DFT results

Crystal  Symmetry  experiment  Functional  Formation energy per atom [eV per atom]
LaBiSnS5  Pmc2_1  -  r2SCAN+rVV10  -1.1
TlYbZnCl7  P-1  -  r2SCAN  -1.6
NaTaWN4  P2_1/m  -  r2SCAN  -0.8
CuInO  P3  -  r2SCAN  -1.0
Rb5ZnGeBr3  P4/mmm  -  r2SCAN  -1.2
Cu2Zr2O5  P-1  -  r2SCAN  -2.6
BaNiN  Pnma  -  PBEsol  -0.5
SrRu2Si  Pmma  -  r2SCAN  -0.1
SrAg2As2O7  C2  -  r2SCAN  -1.5
beryllium diphosphide  I4_1/amd  -  r2SCAN  -0.3
Cu3Zn3In  P2_1/m  -  r2SCAN  -0.1
TaVRu2  I4/mmm  -  PBEsol  -0.2
LaAu3Zn5  Pnma  -  r2SCAN  -0.5
BPTeSe3  P1  -  r2SCAN+rVV10  -0.1
Sr2Sc2Se5  P-1  -  r2SCAN  -2.1
NiIrCl5  C2/m  -  r2SCAN+U+rVV10  -0.8
Mn3CoSb5  Cmc2_1  -  r2SCAN+rVV10  -0.1
Fe3H  I-4m2  -  r2SCAN  0.0
Y2Cu3As4  P2_1/m  -  r2SCAN+rVV10  -0.8
TiNb2Co4Zn  P4/mmm  -  PBEsol  -0.2
V3O4  Fmmm  -  r2SCAN+U  -2.3
TiNbMnNi  F-43m  -  r2SCAN  -0.1
TiTc3O12  R3  -  r2SCAN  -1.7
ordered Mg0.25Zn0.75Te  I-42m  -  HSE06  -0.7
Cr3CoNiSiC  F-43m  -  r2SCAN  -0.2
Zn4SbSe2Br  I-42m  -  r2SCANh  -0.6
CoSnF7  Imma  -  r2SCAN+U+rVV10  -2.4
calcite-type cobalt(II) carbonate  -  formation enthalpy -722.7 kJ/mol (powder, 298 K, tabulated standard enthalpy of formation)  r2SCAN  -1.4
HfPt3In5  P3m1  -  r2SCAN  -0.7
NaLiCuOF2  P-1  -  r2SCAN  -2.2
Na2Se2O7  P-1  Na2Se2O7 (phase not stated): formation enthalpy -1319.2 kJ/mol (single crystal, 298.15 K, from enthalpy of dissolution in water, solution calorimetry)  HSE06  -1.1
Fe3O4(OH)·2H2O  Cc  -  r2SCAN+U+rVV10  -1.3